Computed values

Crystal  Space group  experiment  Theory  Result
zinc indium telluride  No. 82  smallest direct gap = 1.87 eV (reflectivity)  PBE0  calculated smallest valence-to-conduction band separation at the same k-point 2.32 eV
Ba2SmInTe5  Cmc21  volume = 35.76 Å³/atom (153 K, diffraction)  BLYP  average volume per atom 41.0 Å3/atom